DFT results

Calculations on the Li2NbO6Ta (11-20) surface (space group R-3) (d_slab = 10.4 Å) with WC yield an electron affinity χ of 3.67 eV.
Calculations on a free-standing 2D crystal of PtS2 (space group P-3m1) (2L) with rVV10 yield an electron affinity χ of 4.89 eV.
Calculations on a sheet of PbSe (space group Cmcm) (3 layers) with r2SCAN yield an electron affinity χ of 3.26 eV. Experiment gives PbSe (Fm-3m) an electron affinity of 4.2 eV.
With PBEsol, we obtain for the AlInN2 (11-20) surface (space group P3m1) (d_slab = 8.3 Å) an electron affinity χ of 4.35 eV.
Calculations on a sheet of orthorhombic GeS (space group Pnma) (3 layers) with HSE06@PBE yield an electron affinity χ of 3.31 eV. Measurements on GeS (Pnma) find an electron affinity of 4.11 eV (photoemission ionisation energy minus band gap).
Calculations on the (10-10) surface of MgZn5O6 (space group P31m) (14.6 Å film) with HSE06@PBE yield an electron affinity χ of 4.58 eV.
With PBEsol, we obtain for the CuPt-ordered AsGa2P (11-20) surface (space group R3m) (d_slab = 5.9 Å) an electron affinity χ of 4.98 eV.
With PBE, we obtain for the zinc-blende AlAs (110) surface (space group F-43m) (d_slab = 16.2 Å) an electron affinity χ of 4.29 eV. In the lab, AlAs (zincblende, F-43m) shows an electron affinity of 3.5 eV (298 K).
Calculations on the O2Te (001) surface (space group P43212) (d_slab = 5.6 Å) with HSE06 yield an electron affinity χ of 4.48 eV.
With r2SCAN, we obtain for the ferroelectric LiO3Ta (11-20) surface (space group R3c) (d_slab = 10.4 Å) an electron affinity χ of 3.11 eV.
With HSE06@PBE, we obtain for the rock-salt BrLi (001) surface (d_slab = 8.1 Å) an electron affinity χ of 1.36 eV.
With r2SCAN+D3(BJ), we obtain for a sheet of As (space group Cmce) (1 layer) an electron affinity χ of 3.85 eV.
With PBE+D3(BJ), we obtain for a free-standing 2D crystal of BiSSbTe2 (space group R3m) (2L) (remark: doubtful) an electron affinity χ of 4.36 eV.
With PBE+D3(BJ), we obtain for a free-standing 2D crystal of Sb2SeTe2 (space group R3m) (3L) (remark: doubtful) an electron affinity χ of 4.07 eV.
Calculations on the S4SnTi (110) surface (space group Imma) (d_slab = 7.6 Å) with LDA (remark: doubtful: the cells may differ in a second way, such as a distortion that only some of them made, so their differences needn't come from the stated change) yield an electron affinity χ of 5.58 eV.
With LDA, we obtain for the rutile GeO2 (100) surface (space group P42/mnm) (d_slab = 11.1 Å) an electron affinity χ of 6.73 eV.
With rVV10, we obtain for the (110) surface of alpha-Sn (space group Fd-3m) (9.4 Å film, hydrogen-capped) an electron affinity χ of 4.43 eV.
With r2SCAN+rVV10, we obtain for a sheet of Janus SnSSe (space group P3m1) (3 layers) (remark: doubtful) an electron affinity χ of 5.10 eV.
Calculations on the AlAs3Ga2 (010) surface (space group Cmc21) (d_slab = 3.5 Å) with HSE06@PBE yield an electron affinity χ of 3.03 eV.
With PBE+D3, we obtain for a free-standing 2D crystal of 4H-S2Sn (space group P63mc) (4L) (remark: doubtful) an electron affinity χ of 5.73 eV. In experiments on S2Sn (P-3m1), the electron affinity is 4.16 eV (single crystal, 300 K, slight surface contamination, possible band bending, XPS and IPES).
With r2SCAN+rVV10, we obtain for the wurtzite AsIn (10-10) surface (space group P63mc) (d_slab = 14.9 Å) an electron affinity χ of 4.41 eV. Measurements on AsIn (cubic, F-43m) find an electron affinity of 4.9 eV.
Calculations on a neutral selenium vacancy (V_Se) (next to 2 Al and 1 Ga) in a sheet of Al2GaInSe4 (32 atoms per supercell) with PBE (remark: doubtful) yield an electron affinity χ of 4.46 eV.
Calculations on the (010) surface of MgCd2ZnTe4 (space group Cm) (6.9 Å film) with PBE yield an electron affinity χ of 3.67 eV.
Calculations on the (10-10) surface of 6H-ZnS (space group P63mc) (4.3 Å film) with LDA yield an electron affinity χ of 4.38 eV. Measurements on ZnS (zincblende, F-43m) find an electron affinity of 3.9 eV.